How well do first-principles methods describe C6H13Cl2CoN5O4 (P-1)?

Volume. Calculations give 9.49 Å³/atom with r2SCAN+rVV10. Experiment gives 10.00 Å³/atom (298 K, diffraction).